## CaGe<sub>2</sub>O<sub>5</sub> (Pbam, no. 55), (201) facet, another cut
r²SCAN results
surface energy per unit area: 1.19 J m⁻²

## Ga<sub>2</sub>Cu<sub>2</sub>TeSe<sub>3</sub> (C2, no. 5)
DD-RSH-CAM with spin-orbit coupling results
calculated E<sub>g</sub>^dir − E<sub>g</sub> (DD-RSH-CAM): 0.00 eV

## rock-salt LaP (Fm-3m)
r²SCAN results
average volume per atom: 28.0 A^3/atom
experimental value: volume 27.18 Å³/atom (diffraction)

## CuHgSeBr (Pmma), (010) surface
r2SCAN+rVV10 results
surface energy per unit area: 0.33 J m⁻²

## Mo<sub>2</sub>W<sub>2</sub>C<sub>3</sub> (Pmn2<sub>1</sub>, no. 31), no spin
r²SCAN results
crystal density: 12.50 g/cc
cohesion energy: 7.21 eV atom⁻¹
D(E<sub>F</sub>): 0.358 per eV per atom

## AlRuFeV (F-43m, no. 216), (331) facet, no spin
r²SCAN results
surface energy per unit area: 3.35 J m⁻²

## TaNaCs<sub>2</sub>Te<sub>4</sub> (P-1, no. 2)
r2SCAN+rVV10 results
modulus of rigidity (G): 5 GPa
Young's modulus: 12 GPa

## Al<sub>3</sub>SbP<sub>2</sub> (Cc, no. 9), (010) facet
r2SCAN+rVV10 results
ionization potential: 5.50 eV